Benchmark for C4H10CuN2O4 (C2/m)

Volume
- lab: 8.67 Å³/atom (293 K, diffraction)
- calculated, r2SCAN+rVV10: 8.17 Å³/atom